rhombohedral ordered AlP₀.₈₇₅Sb₀.₁₂₅ [R3m, rhombohedral]
functional: PBE
V/N: 21.9 Å³/atom

MoSSe [P3m1]
functional: LDA
V/N: 18.1 Å³/atom

WMo2ReS8 [Imm2]
functional: GFN1-xTB (tight binding)
remark: doubtful: it relaxed to a cell whose proportions differ from the given one's by over 8%
V/N: 17.5 Å³/atom

ZnCl2 [Pnnm]
functional: PBEsol
V/N: 20.3 Å³/atom
experimental value: ZnCl2 (P21/c): volume = 25.10 Å³/atom (diffraction)

orthorhombic ordered Ge₀.₅Si₀.₅O₂ [C222₁, orthorhombic]
functional: rigid-ion Morse (force field)
V/N: 18.5 Å³/atom

cubic perovskite thallium manganese fluoride, uniaxial strain ε = +2.25% along [001]
functional: r²SCAN
V/N: 15.3 Å³/atom

rhombohedral AsBr₄Li [R-3m, rhombohedral]
functional: PBE+D3(BJ)
V/N: 24.0 Å³/atom

γ-vanadium dihydride
functional: PBE
V/N: 6.2 Å³/atom
experimental value: volume = 6.49 Å³/atom (diffraction)

orthorhombic ordered In₀.₅Ga₀.₅Sb [Ima2, orthorhombic]
functional: SevenNet-0 (machine-learned potential)
V/N: 33.3 Å³/atom

trigonal C₄K₄PdPt [P-3m1, trigonal]
functional: PET-OMat-S (machine-learned potential)
V/N: 24.6 Å³/atom

tetragonal O₆PbSr₂Ta [P4/mmm, tetragonal], P = 5 GPa
functional: LDA
V/N: 14.2 Å³/atom

cubic palladium diantimonide (PdSb₂) [Pa-3, cubic]
functional: PBEsol
V/N: 22.5 Å³/atom
experimental value: volume = 22.45 Å³/atom (diffraction)

rhombohedral ordered In₀.₅Ga₀.₅Se [R3m, rhombohedral], +2% equibiaxial strain in (0001)
functional: PBEsol+D3
V/N: 26.2 Å³/atom

purple plague (AuAl2) [Fm-3m], +1.5% uniaxial strain along [001]
functional: PBEsol
V/N: 18.1 Å³/atom
experimental value: unstrained AuAl2 (Fm-3m): volume = 18.00 Å³/atom (diffraction)

tetragonal Nb₃Si
functional: r²SCAN
V/N: 17.0 Å³/atom
experimental value: volume = 16.95 Å³/atom (diffraction)

monoclinic ordered Hf₀.₂₅Ti₀.₇₅O₂ [C2/m, monoclinic], uniaxial strain ε = -0.8% along [001]
functional: GFN1-xTB (tight binding)
V/N: 9.7 Å³/atom

trigonal AlIn₅N₆ [P31m, trigonal]
functional: GFN1-xTB (tight binding)
V/N: 16.5 Å³/atom

triclinic ordered Hf₀.₅Zr₀.₅S₂ [P-1, triclinic], ordered, space group C2/m, 33% unlike pairs
functional: rev-vdW-DF2
remark: doubtful: it relaxed to a cell whose proportions differ from the given one's by over 8%
V/N: 22.2 Å³/atom

AlB5As6 [Amm2]
functional: GFN1-xTB (tight binding)
V/N: 17.4 Å³/atom

rhombohedral Al₂GaO₆Y [R32, rhombohedral]
functional: PBE
V/N: 10.0 Å³/atom

hexagonal AuInO₂ [P6₃/mmc, hexagonal], uniaxial strain ε = -2.4% along [11-20]
functional: PET-OMat-S (machine-learned potential)
V/N: 15.2 Å³/atom

orthorhombic CuNi₂Sn [Ama2, orthorhombic]
functional: PBEsol
V/N: 12.8 Å³/atom
experimental value: CuNi2Sn (Fm-3m): volume = 13.05 Å³/atom (diffraction)

trigonal SeTe₂Zn₃ [P3m1, trigonal]
functional: PBE
V/N: 27.5 Å³/atom

tetragonal CuLiN₂Pb [P-4m2, tetragonal], P = 12 GPa
functional: PBEsol
V/N: 11.6 Å³/atom